Computed values

Nb1 O5 Ta1 [P2_1/m]; HSE03; calculated band gap 3.2 eV
Hf1 O6 Sn1 Sr2 [P4/mmm]; DFT (PBE); calculated band gap 2.4 eV
Mo1 S8 Ti2 V1 [P3m1]; optB88-vdW; calculated band gap 0.0 eV
Hf1 Se1 Te1 [P-3m1]; DFT-LDA; calculated band gap 0.0 eV
ZrTiS4 [P-4m2]; PBE0 (remark: doubtful: the k-points may have missed a band edge, or a crossing of bands); calculated band gap 1.8 eV
rock salt scandium nitride, -1.6% axial strain in the [110] direction; DFT (r2SCAN); calculated band gap 0.2 eV; vs measured: unstrained ScN (Fm-3m): band gap = 0.9 eV
N1 O1 Ta1 [C2/m], -1.5% axial strain in the [010] direction; HSE06@PBE; calculated band gap 3.7 eV; vs measured: unstrained N1 O1 Ta1 (C2/m): band gap = 2.03 eV (powder, optical)
Sn3SSe5 [P3m1], -4.5% uniaxial strain along [0001], other dimensions held; r2SCAN+rVV10; calculated band gap 0.4 eV; vs measured: unstrained Sn3SSe5 (alloy, P-3m1): optical gap = 1.41 eV (300 K, piezoreflectance)
BaCu2Se2 [I4/mmm]; hybrid DFT (HSE06); calculated band gap 1.1 eV; vs measured: BaCu2Se2 (Pnma): band gap = 1.63 eV (diffuse reflectance)
Al1 Ga1 In3 N5 [Cm]; DFT (PBE); calculated band gap 0.4 eV
C2 N5 Ti6 V1 [R3m]; DFT (PBE); calculated band gap 0.0 eV
LaYAl2O6 [P4/mmm], at 7.5 GPa; HSE06@PBE; calculated band gap 4.9 eV
Mg1 Mn1 Te2 [Cm]; hybrid DFT (HSE06); calculated band gap 3.0 eV
Al1 C2 Cd1 Ni6 [P4/mmm], constrained to the Ni6ZnAlC2 lattice; DFT (PBE); calculated band gap 0.0 eV
Al4 In2 N5 P1 [P3m1], (0001) in-plane biaxial strain of +1%, no out-of-plane cell relaxation; DFT (PBEsol); calculated band gap 0.0 eV
Ge2 Si1 [P3m1]; GW (G0W0 from PBE); calculated band gap 0.9 eV
Ga3 In1 S1 Se3 [P3m1]; rev-vdW-DF2; calculated band gap 0.5 eV
ZrRuN2 [R-3m], +1.2% shear strain between [0001] and [1-100]; DFT (PBE); calculated band gap 0.4 eV
GaAl3B2N6 [P3m1], at 12 GPa; GW (G0W0 from PBE); calculated band gap 5.1 eV
Cu2InAlO4 [P-3m1]; r2SCAN+D3(BJ); calculated band gap 0.9 eV
Cu1 O4 Sn3 [P4mm]; DFT (PBEsol); calculated band gap 0.0 eV
Au1 In1 Sn2 [P-3m1]; r2SCAN+rVV10; calculated band gap 0.0 eV
Hf1 O8 Si2 Sn1 [C2]; HSE06@PBE; calculated band gap 5.2 eV
Al1 Ga2 N3 [P-3m1]; DFT (PBE); calculated band gap 1.4 eV; vs measured: Al1 Ga2 N3 (alloy, P63mc): band gap = 4.09 eV (film, photoluminescence peak)